First-principles data

Compound & Symmetry & Case & Theory & Remark & Volume [Å³ per atom] & experiment \\
\hline
Co2YSiSb & I4mm & - & r2SCAN+rVV10 & - & 16.7 & - \\
CsSnH & Ama2 & - & AM05 & - & 34.1 & - \\
Li2CsTeCl & I4mm & - & r2SCAN-L & - & 28.8 & - \\
Zr3Mg & Cmcm & - & GAM & - & 23.1 & - \\
Sc4As3N & Pm-3m & - & PET-OMAD-S (machine-learned potential) & - & 17.9 & - \\
epsilon-Bi2O3 & Pccn & - & MACE-MPA-0 (machine-learned potential) & doubtful: it relaxed to a cell whose proportions differ from the given one's by over 8% & 20.7 & volume 17.62 Å³/atom (293 K, diffraction) \\
InZnAgBa & R3m & - & PBEsol & - & 27.3 & - \\
AlBN2 & P3m1 & P = 10 GPa & TPSS & - & 8.0 & - \\
AuLa2Sr & P4mm & - & PET-OMat-S (machine-learned potential) & - & 34.6 & - \\
Ga2ZnS2Te2 & P1 & - & PET-MAD-S 1.6+D3(BJ) (machine-learned potential) & - & 25.2 & - \\
Zn2Au8ScHf & P-1 & P = 4.5 GPa & r2SCAN+SOC & - & 16.8 & - \\
Zn2Cd3S2Te3 & Imm2 & - & PET-MAD-S 1.6 (machine-learned potential) & - & 28.3 & - \\